SnGe2Te3 (Cm), (010) surface, 4.3 Å film
functional: GGA-PBE
nearest-neighbor distance averaged over all atoms: 2.833 angstrom
vertical distance between the film's topmost and bottommost nuclei: 2.237 angstrom
shortest interatomic distance: 2.793 angstrom

CuAu-ordered Ga2PAs (P-4m2), neutral As vacancy, 32-atom cell
functional: GGA-PBEsol
mean radial shift ⟨Δr⟩ of the defect's first neighbours (negative if inward): -0.328 angstrom
largest displacement of a host atom: 0.449 angstrom

tetragonal CuLaSb2(100) (P4/nmm, no. 129), 8.7 Å thick layer
functional: PBE+D3
calculated band gap: 0.0 eV
experimental value: bulk CuLaSb2 (P4/nmm): band gap = 0 eV (a metal, no gap)

orthorhombic NbTi4N5(001) (Immm, no. 71), 15.2 Å thick layer
functional: GGA-PBE
calculated band gap: 0.0 eV

CaC2-II (C2/c), (010) surface, 6.1 Å film
functional: r2SCAN meta-GGA
E_surf: 1.0 J m-2

CsI, (001) slab, thickness ~8 Å, K replacing the outermost Cs atoms
functional: r2SCAN meta-GGA
ionization potential: 5.9 eV

fcc Cu(111), 12.6 Å thick layer
functional: r2SCAN+D3(BJ)
remark: doubtful: it includes the strain energy of another functional's geometry
E_surf: 2.0 J m-2
experimental value: Cu (Fm-3m): mean surface energy = 1.78 J/m²

orthorhombic Nb2Si3C5 (Imm2, no. 44)
functional: GGA-PBEsol
mean atomic volume: 12 Å3/atom

orthorhombic Mg3SSe2 (Imm2, no. 44), indium on the magnesium site (next to 1 S and 3 Se), sublattice concentration 1/15
functional: GGA-PBEsol
lattice constant a: 4.149 angstrom
cell parameter along the b axis: 12.50 angstrom
lattice constant c: 5.867 angstrom
mean dopant–neighbour distance over the 4 closest atoms: 2.719 angstrom
volume change per atom: 1.897 %

CoFe, (110) film, about 10 Å thick
functional: r2SCAN meta-GGA
work function Φ: 5.0 eV

monoclinic Ta2YLaO8 (C2, no. 5)
functional: r2SCAN meta-GGA
remark: doubtful: it includes the strain energy of another functional's geometry
formation energy: -3.6 eV per atom

vacancy-ordered double perovskite Cs2TeCl6 (Fm-3m), (111) surface, 12.5 Å film
functional: PET-MAD-S 1.6 (machine-learned potential)
E_surf: 0.1 J m-2

rhombohedral Ni2Fe3(10-11) (R-3m, no. 166), 9.9 Å thick layer
functional: WC
magnetization M: 1.9 μB per atom

ferroelectric orthorhombic HfO2(100), 10.5 Å thick layer
functional: HSE06@PBE
calculated minimum direct energy gap: 3.576 eV
experimental value: bulk HfO2 (monoclinic, P21/c): smallest direct gap = 5.61 eV (powder, 300 K, diffuse reflectance)

CuPt-ordered In2AsSb (R3m, no. 160), neutral arsenic-on-antimony antisite defect, pure-element reservoirs, 28-atom supercell
functional: GGA-PBEsol
E_form: -0.3 eV

Zn3SeTe2 (P3m1), (11-20) surface, 8.4 Å film
functional: Stillinger-Weber (force field)
E_surf: 0.8 J m-2

alpha-InCuSe2
functional: GGA-PBEsol
mean atomic volume: 24 Å3/atom
experimental value: volume = 24.29 Å³/atom (diffraction)

Na2HgO2 (I4/mmm), (110) surface, 9.8 Å film
functional: GGA-PBE
nearest-neighbor distance averaged over all atoms: 2.131 angstrom
vertical distance between the film's topmost and bottommost nuclei: 7.529 angstrom
shortest interatomic distance: 1.988 angstrom

WMo2CrN4 (P-3m1), (11-20) surface, 5.6 Å film
functional: PET-OMat-S (machine-learned potential)
E_surf: 1.9 J m-2

monoclinic FeCdCl4 (C2/m, no. 12), two-dimensional structure, 1-layer slab
functional: GGA-PBE
electronic density of states near the Fermi level (within about 0.2 eV): 0.639 states/eV per atom
spin polarization near the Fermi level: -100 %
highest spin moment of any atom: 3.419 μ_B

rhombohedral SbI3 (R-3, no. 148)
functional: r2SCAN+D3(BJ)
remark: doubtful
electron effective mass m*: 0.64 m_e

MgO (Fm-3m), (110) surface, 9.0 Å film
functional: PBE+D3
ionization potential: 4.7 eV
experimental value: MgO (Fm-3m): ionisation energy = 9.1 eV (UPS)

monoclinic AlGaS3 (C2/m, no. 12)
functional: GGA-PBE
lattice constant a: 15.53 angstrom
cell parameter along the b axis: 3.657 angstrom
lattice constant c: 7.059 angstrom

In3PAsSb (P3m1), (11-20) surface, 8.7 Å film
functional: MACE-MPA-0 (machine-learned potential)
E_surf: 0.4 J m-2